DFT results

Compound & Space group & experimental value & Functional & Result \\
\hline
Co$_{3}$Lu & R-3m & a = 4.955, c = 24.101 Å (PuNi3 type, X-ray diffraction) & vdW-DF3-opt2 & a-axis lattice constant 4.874 Å; unit-cell parameter c 23.888 Å \\
antifluorite magnesium silicide & - & a = 6.391 Å (anti-fluorite) & revPBE+D3 & a-axis lattice constant 6.232 Å \\
hcp scandium & P6$_{3}$/mmc & a = 3.308, c = 5.268 Å (alpha, hcp, 298 K) & r2SCAN+D3 & a-axis lattice constant 3.265 Å; unit-cell parameter c 5.294 Å \\
InP$_{2}$Se$_{6}$Tl & P-1 & - & vdW-DF-cx & a-axis lattice constant 6.448 Å; lattice constant b 7.461 Å; unit-cell parameter c 12.138 Å; angle between the b and c axes 100.14 °; angle between the a and c axes 93.70 °; angle between the a and b axes 114.28 ° \\
Sc5Si3 & P63/mcm & a = 7.861, c = 5.812 Å (cell quoted from ICSD entry 23932) & r2SCANh & a-axis lattice constant 7.880 Å; unit-cell parameter c 5.827 Å \\
xenotime-type lutetium phosphate & - & a = 6.792, c = 5.955 Å (zircon) & rVV10 & a-axis lattice constant 6.858 Å; unit-cell parameter c 6.042 Å \\
hafnium germanate & I4$_{1}$/a & a = 4.85, c = 10.5 Å (scheelite) & PBEsol & a-axis lattice constant 4.853 Å; unit-cell parameter c 10.482 Å \\
CdSiO3 & P21/c & a = 6.946, b = 7.256, c = 15.07 Å (on the paper's own axes) & r²SCAN & a-axis lattice constant 6.977 Å; lattice constant b 7.279 Å; unit-cell parameter c 15.084 Å; angle between the a and c axes 94.83 ° \\
calcium metagermanate perovskite & Pnma & a = 5.261, b = 5.27, c = 7.447 Å (orthorhombic GdFeO3-type perovskite, single crystal, 300 K, Pbnm setting, single-crystal X-ray diffraction, on the paper's own axes) & r²SCAN & a-axis lattice constant 5.285 Å; lattice constant b 7.449 Å; unit-cell parameter c 5.261 Å \\
B$_{3}$NO$_{10}$Pb$_{3}$ & Pnma & a = 10.348, b = 7.891, c = 11.212 Å (293 K, diffraction, on the paper's own axes) & SCAN & a-axis lattice constant 10.356 Å; lattice constant b 7.988 Å; unit-cell parameter c 11.093 Å \\
rock-salt BaO & Fm-3m & a = 5.52 Å (powder, X-ray diffraction) & r²SCAN & a-axis lattice constant 5.576 Å \\
diamond-cubic germanium & - & a = 5.65 Å (diamond, 290 K) & BEEF-vdW & a-axis lattice constant 5.803 Å \\